Simulation summary

GaAl5N6 [P31m], under biaxial strain of -2% in the (11-20) plane | RPBE+D3 | computed VBM–CBM gap: 3.81 eV
HfSnO4 [Cmmm], under biaxial strain of +1% in the (001) plane | DFT (PBEsol) | computed VBM–CBM gap: 2.02 eV
Si5C4Sn [R3m], at a pressure of 1.5 GPa | DFT (LDA) | computed VBM–CBM gap: 0.00 eV
cubic SnTiO3 [Pm-3m] | hybrid DFT (HSE06) | computed VBM–CBM gap: 1.98 eV [experiment: SnTiO3 (R-3): band gap 1.82 eV (powder, diffuse reflectance)]
perovskite KMgF3 [Pm-3m] | hybrid DFT (HSE06) | computed VBM–CBM gap: 9.53 eV
Sc2AlN3 [P-3m1], uniaxial [1-100] strain of +3% | GW (G₀W₀@PBE) | computed VBM–CBM gap: 1.43 eV
Zn2InAs [P63/mmc], at 2 GPa | DFT (r2SCAN) | computed VBM–CBM gap: 0.00 eV
SnGe3Si2N8 [Pm], under biaxial strain of +2% in the (001) plane | DFT (PBEsol) | computed VBM–CBM gap: 1.99 eV
Sb2SSe2 [P3m1], at a pressure of 3 GPa | vdW-DF-cx | computed VBM–CBM gap: 0.28 eV [experiment: Sb2SSe2 (alloy, Pnma): band gap 1.25 eV (nanostructure, optical absorption)]
Sn3Si5 [P3m1] | r²SCAN+rVV10 | computed VBM–CBM gap: 0.00 eV
BaCaYAsO6 [F-43m] | RPBE | computed VBM–CBM gap: 3.51 eV
cubic SnTe | DFT (r2SCAN) (remark: doubtful: the gap is so narrow that the bands may be crossed or inverted) | computed VBM–CBM gap: 0.14 eV [experiment: band gap 0.18 eV]
calcite CaCO3 [R-3c], under biaxial strain of +1.6% in the (0001) plane, other dimensions fixed | HSE06@PBE | computed VBM–CBM gap: 7.16 eV
TaNbO5 [I4mm] | RPBE | computed VBM–CBM gap: 1.12 eV
CaMg2Sb2 [P-3m1] | DFT (PBEsol) | computed VBM–CBM gap: 0.77 eV
Zn4OSe3 [R3m] | PBE+U | computed VBM–CBM gap: 0.20 eV